HfTaVN$_3$ [P3m1, #156] by DFT-PBEsol => volume 10.1 A^3/atom
Ni5Co2Sn [I4/mmm] by MS-B86bl => total magnetic moment per atom 0.69 μB per atom
alpha-UH2O4, ε_biax = +3% in the (100) plane by DFT-PBEsol => softest optical mode frequency at q = 0 (negative if unstable) 49.56 cm-1, average electronic part of the relative permittivity 4.151, zero-frequency electronic refractive index (directional average) 2.037 [experiment: unstrained UH2O4 (β, Pbca): refractive index = 1.745 (at 589 nm, middle principal value)]
BiGa$_2$AlN$_4$ [I-4, #82] by DFT (r2SCAN) => average electron effective mass 0.54 m_e
bromoform (CHBr$_3$) [P6$_3$, #173], at 1.5 GPa by HSE06+D3 => computed direct band gap 5.072 eV
C5H4N2O3Se2 [P-1], on the lattice of C5H4N2O3S2 by HSE06+D3 (remark: doubtful) => m$_h$* (harmonic average over directions) 2.621 m_e
Nb$_4$GaC$_2$As [P-6m2, #187] by BEEF-vdW => computed band-gap energy 0.00 eV
ZrTaSnS$_6$ [Cm, #8], -1% biaxial strain in the (001) plane by TM => density of states within about 0.2 eV of the Fermi energy 0.246 states/eV per atom
PtAuPb2 [P-3m1] by SCAN+rVV10 => volume 23.1 A^3/atom
TiIr$_2$Ga [I4/mmm, #139] by HSE12s => volume 14.1 A^3/atom
TaSe5 [Cmcm], at 1.5 GPa by r2SCAN+D3(BJ) => density of states within about 0.4 eV of the Fermi energy 0.338 states/eV per atom
TaNbAs$_2$ [Imm2, #44], +2.4% biaxial strain in the (001) plane, other dimensions held by vdW-DF2 (remark: without LO-TO splitting) => highest phonon wavenumber at q = 0 (without LO–TO splitting) 218 cm-1
MnVRh2 [P4/mmm] by DFT (LDA) (remark: not the ground state; doubtful: it includes the strain energy of another functional's geometry) => formation energy per atom -0.13 eV atom⁻¹
MnFe$_4$Pt$_3$ [Pm, #6], +2% biaxial strain in the (001) plane by DFT-PBEsol => total magnetic moment per atom 0.00 μB per atom
SrCaSnPbTe$_4$ [P2/m, #10] by MVS => m$_h$* (harmonic average over directions) 0.327 m_e
Na$_4$AuI$_5$ [R-3m, #166] by DFT-PBEsol => formation energy per atom -1.09 eV atom⁻¹
Zr$_2$GeAs$_3$ [P-4m2, #115] by PET-MAD-S 1.6 (machine-learned potential) => Hill shear modulus 52.35 GPa, Hill-averaged Young's modulus 133.0 GPa, C$_{11}$ 159.3 GPa, C$_{12}$ 69.62 GPa, C$_{13}$ 54.24 GPa, C$_{33}$ 194.0 GPa
W5Nb [P4/mmm] by PET-MAD-S 1.6 (machine-learned potential) => Hill shear modulus 107.6 GPa, Hill-averaged Young's modulus 275.9 GPa, C$_{11}$ 364.6 GPa, C$_{12}$ 133.9 GPa, C$_{13}$ 137.8 GPa, C$_{33}$ 347.4 GPa
cobalt [Cmcm, #63], spins ferromagnetic by DFT (r2SCAN) => volume 10.8 A^3/atom [experiment: Co (Fm-3m): volume = 11.17 Å³/atom (diffraction)]
Sn3Ge3Cl16 [P1], +1.5% uniaxial strain along [100] by DFT (LDA) => m$_h$* (harmonic average over directions) 1.337 m_e
MnCO3 [P2/c], spins parallel by SCAN+rVV10 => largest on-site spin moment 4.562 Bohr magnetons [experiment: MnCO3 (calcite, R-3c): ordered moment = 5 μB (for Mn)]
TaMn$_2$In [P4/mmm, #123], spins alternating (001) planes by DFT (r2SCAN) => density of states within about 0.4 eV of the Fermi energy 0.755 states/eV per atom, spin polarisation in the vicinity of the Fermi level 12.51 %, largest on-site spin moment 3.505 Bohr magnetons, energy referenced to the solution from a ferromagnetic initial guess 210.9 meV per Mn atom
BaTiAs$_2$O$_8$ [P-3, #147] by DFT (r2SCAN) (remark: doubtful) => m$_h$* (harmonic average over directions) 1.929 m_e
CrRh$_3$ [Pm-3m, #221], +2.4% uniaxial strain along [111] by DFT-PBEsol => density of states within about 0.2 eV of the Fermi energy 0.939 states/eV per atom, mean Fermi speed 4.809 10⁵ m/s, spin polarisation in the vicinity of the Fermi level 38.52 %, largest on-site spin moment 1.737 Bohr magnetons, strain energy 11.52 meV per atom, uniaxial stress (tension positive) 11.70 GPa
Pb2CdSn3S6 [C2/m] by DFT (LDA) => computed band-gap energy 0.24 eV
Au2InBi3 [P4/mmm] by DFT (LDA) (remark: doubtful) => density of states within about 0.2 eV of the Fermi energy 0.479 states/eV per atom
La$_2$Cu$_3$ZnSn$_4$ [P-4m2, #115] by DFT (r2SCAN) => formation energy per atom -0.51 eV atom⁻¹
BaSrSe2O8 [P-3m1, no. 164], cell parameters taken from BaSrS2O8 by SCAN => computed direct band gap 4.623 eV
ytterbium oxychloride [R-3m, #166], -1% uniaxial strain along [11-20] by rev-vdW-DF2 => average electron effective mass 1.29 m_e
Sc$_2$GaAlN$_4$ [I-4, #82] by evGW0@r2SCAN => computed direct band gap 4.329 eV
Sc$_4$PtNi$_2$Ga [R-3m, #166] by TM (remark: doubtful: it includes the strain energy of another functional's geometry) => formation energy per atom -0.67 eV atom⁻¹
CoNi$_{12}$Cu$_3$ [P4/mmm, #123] by DFT (r2SCAN) => C$_{13}$ 175.0 GPa, C$_{33}$ 281.3 GPa, C$_{44}$ 138.2 GPa, largest on-site spin moment 2.077 Bohr magnetons, ν$_{VRH}$ 0.306, isotropic aggregate V$_P$ 5.998 km s⁻¹